## CoGa2 in I4/mmm, tetragonal
DFT-r2SCAN results
a: 3.967 Å
c-axis lattice parameter: 11.18 Å
D_calc: 7.494 g/cm^3
average nearest-neighbour interatomic distance: 2.410 Å
shortest interatomic distance: 2.374 Å

## MgSnO2 in Pmm2, orthorhombic, Ge substitutional on Sn (site 1 of 2), 1 in 6
r2SCAN+rVV10 results
a: 3.621 Å
cell parameter along the b axis: 11.58 Å
c-axis lattice parameter: 4.642 Å
avg. dopant–NN distance (4 neighbors): 2.139 Å
change in cell volume per atom: -2.640 %

## SrO2 in Pnma
DFT-PBEsol results
a: 8.201 Å
cell parameter along the b axis: 4.873 Å
c-axis lattice parameter: 5.145 Å
D_calc: 3.864 g/cm^3
average nearest-neighbour interatomic distance: 1.824 Å
average distance from Sr to its 8 nearest neighbors: 2.532 Å
experiment: SrO2 (tetragonal, I4/mmm): density = 4.71 g/cm³ (X-ray density)

## As2Se3 (arsenic triselenide) in C2/m, monoclinic, Re substitutional on As (6-fold site), 1 in 12
r2SCAN+rVV10 results
a: 13.50 Å
cell parameter along the b axis: 3.740 Å
c-axis lattice parameter: 9.455 Å
avg. dopant–NN distance (6 neighbors): 2.529 Å
change in cell volume per atom: -1.870 %

## Mg2FeTaO6 in R3, rhombohedral, Cl substitutional on O (site 1 of 2), 16.7% Cl
DFT-r2SCAN results
remark: not the ground state
a: 5.406 Å
c-axis lattice parameter: 15.28 Å
avg. dopant–NN distance (4 neighbors): 2.630 Å
change in cell volume per atom: 19.08 %

## monoclinic Pt3Si
DFT-r2SCAN results
a: 7.681 Å
cell parameter along the b axis: 7.859 Å
c-axis lattice parameter: 5.389 Å
D_calc: 17.10 g/cm^3
average nearest-neighbour interatomic distance: 2.383 Å
cell angle beta (conventional cell): 132.9 deg
experiment: a = 7.724, b = 7.767, c = 5.39 Å (on the paper's own axes), density = 17.56 g/cm³ (α, low-temperature, GePt3 type)

## Sc6Sn2Si in P31m, trigonal
DFT-PBEsol results
a: 7.659 Å
c-axis lattice parameter: 3.855 Å

## alpha-PbO2-type germanium dioxide in Pbcn, orthorhombic
DFT-HSE06 results
a: 4.307 Å
cell parameter along the b axis: 5.316 Å
c-axis lattice parameter: 4.761 Å
D_calc: 6.374 g/cm^3
average nearest-neighbour interatomic distance: 1.864 Å
average distance from Ge to its 6 nearest neighbors: 1.890 Å
experiment: GeO2 (phase not stated): density = 4.228 g/cm³ (298 K)

## Zn2TiO4 (zinc orthotitanate) in P4_322, tetragonal, Mo substitutional on Ti, 1 in 4
DFT-r2SCAN results
a: 6.022 Å
c-axis lattice parameter: 8.466 Å
avg. dopant–NN distance (6 neighbors): 2.039 Å
change in cell volume per atom: 1.194 %

## NaAuGe in Imm2, orthorhombic, Zn substitutional on Au, 1 in 8
DFT-r2SCAN results
a: 4.427 Å
cell parameter along the b axis: 7.186 Å
c-axis lattice parameter: 7.561 Å
avg. dopant–NN distance (3 neighbors): 2.576 Å
change in cell volume per atom: -0.461 %

## Ni3Sb2As2 in P2_1/c, monoclinic
DFT-r2SCAN results
a: 6.131 Å
cell parameter along the b axis: 6.386 Å
c-axis lattice parameter: 6.345 Å
D_calc: 7.911 g/cm^3
average nearest-neighbour interatomic distance: 2.397 Å
cell angle beta (conventional cell): 105.8 deg

## Pb5S2SeTe2 in Imm2, orthorhombic, Br substitutional on S (site 1 of 2), 10% Br
DFT-r2SCAN results
a: 4.420 Å
cell parameter along the b axis: 6.331 Å
c-axis lattice parameter: 22.12 Å
avg. dopant–NN distance (6 neighbors): 3.286 Å
change in cell volume per atom: 1.539 %

## CaZnSb2 in C2/m, Ag substituting for Zn, 1 in 8
DFT-r2SCAN results
a: 6.088 Å
cell parameter along the b axis: 6.090 Å
c-axis lattice parameter: 11.56 Å
avg. dopant–NN distance (8 neighbors): 2.893 Å
change in cell volume per atom: -0.063 %

## HfZrNb2N4 in P-6m2, hexagonal, B substitutional on N (next to 3 Nb and 3 Zr), 1 in 16
DFT-r2SCAN results
a: 3.074 Å
c-axis lattice parameter: 11.06 Å
avg. dopant–NN distance (6 neighbors): 2.258 Å
change in cell volume per atom: 1.008 %

## Mo2Ru3Co2 in P3m1, trigonal, W substitutional on Mo (site 2 of 4), 25% W
DFT-PBEsol results
a: 2.691 Å
c-axis lattice parameter: 29.49 Å
avg. dopant–NN distance (12 neighbors): 2.746 Å
change in cell volume per atom: 0.335 %

## ScGa4Al3N8 in Cm
DFT-HSE06 results
a: 11.69 Å
cell parameter along the b axis: 3.191 Å
c-axis lattice parameter: 11.06 Å